Crystal, Symmetry, Theory, Result, experiment
Al3Cu2, P-3m1, r²SCAN, "plasma energy ħω_p 6.2 eV; v_F,rms 1.06 ×10⁶ m/s; density of states at the Fermi level for both spins 0.19 per eV per atom; λ 0.23; transport e-ph coupling strength (λ_tr) 0.23; phonon energy at 50% of the integrated transport EPC strength λ_tr 21 meV", -
Ti5CN4, R-3m, r²SCAN, "plasma energy ħω_p 6.5 eV; v_F,rms 0.64 ×10⁶ m/s; density of states at the Fermi level for both spins 0.38 per eV per atom; λ 0.65; transport e-ph coupling strength (λ_tr) 0.85; phonon energy at 50% of the integrated transport EPC strength λ_tr 31 meV", -
Mn3FeCo4, P4/mmm, GGA-PBEsol, ħω_p (majority spin) 3.8 eV; majority-spin electronic density of states N_↑(E_F) 0.62 per eV per atom; electron-phonon coupling strength in the majority-spin channel 0.27; electron–phonon transport coupling constant λ_tr for majority-spin carriers 0.28; spin-resolved plasma frequency (minority channel) 1.9 eV; minority-spin electronic density of states N_↓(E_F) 0.093 per eV per atom, -
Hf2S, P-3m1, PBEsol + SOC, "plasma energy ħω_p 3.2 eV; v_F,rms 0.56 ×10⁶ m/s; density of states at the Fermi level for both spins 0.24 per eV per atom; λ 0.19; transport e-ph coupling strength (λ_tr) 0.22; phonon energy at 50% of the integrated transport EPC strength λ_tr 15 meV", -
CaAuAl, Pnma, r²SCAN, plasma frequency along the a axis 3.5 eV; plasma frequency along the b axis 4.5 eV; plasma energy along the c axis 4.1 eV, -
CuAuSn, I4/mmm, PBEsol + SOC, plasma frequency along the a axis 7.7 eV; plasma energy along the c axis 5.4 eV, -
Fe2P-type Pd2Si, -, r²SCAN, "plasma energy ħω_p 4.5 eV; v_F,rms 0.76 ×10⁶ m/s; density of states at the Fermi level for both spins 0.19 per eV per atom; λ 0.36; transport e-ph coupling strength (λ_tr) 0.40; phonon energy at 50% of the integrated transport EPC strength λ_tr 7.7 meV", plasma energy 2.8 eV (Drude fit to optical constants)
Pt2ScCa, P4/mmm, r²SCAN, "plasma energy ħω_p 6.3 eV; v_F,rms 0.81 ×10⁶ m/s; density of states at the Fermi level for both spins 0.44 per eV per atom; λ 0.23; transport e-ph coupling strength (λ_tr) 0.26; phonon energy at 50% of the integrated transport EPC strength λ_tr 8.0 meV", -
Al4La, I4/mmm, r²SCAN, "plasma energy ħω_p 5.1 eV; v_F,rms 0.64 ×10⁶ m/s; Allen–Dynes logarithmically averaged phonon energy 15 meV; root-mean-square phonon energy ħω_2 weighted by electron–phonon coupling 22 meV; λ⟨ω²⟩ 250 meV²; phonon energy at 50% of the integrated e-ph coupling strength λ 13 meV", -
SnTbGe, Cmcm, r²SCAN, "plasma energy ħω_p 5.3 eV; v_F,rms 0.78 ×10⁶ m/s; density of states at the Fermi level for both spins 0.41 per eV per atom; λ 0.48; transport e-ph coupling strength (λ_tr) 0.47; phonon energy at 50% of the integrated transport EPC strength λ_tr 13 meV", -
SnZnSc, P63/mmc, r²SCAN, "plasma energy ħω_p 2.3 eV; v_F,rms 0.50 ×10⁶ m/s; density of states at the Fermi level for both spins 0.17 per eV per atom; λ 0.12; transport e-ph coupling strength (λ_tr) 0.12; phonon energy at 50% of the integrated transport EPC strength λ_tr 19 meV", -
Pt2Si, I4/mmm, PBEsol + SOC, "plasma energy ħω_p 6.7 eV; v_F,rms 0.99 ×10⁶ m/s; density of states at the Fermi level for both spins 0.26 per eV per atom; λ 0.27; transport e-ph coupling strength (λ_tr) 0.24; phonon energy at 50% of the integrated transport EPC strength λ_tr 10 meV", -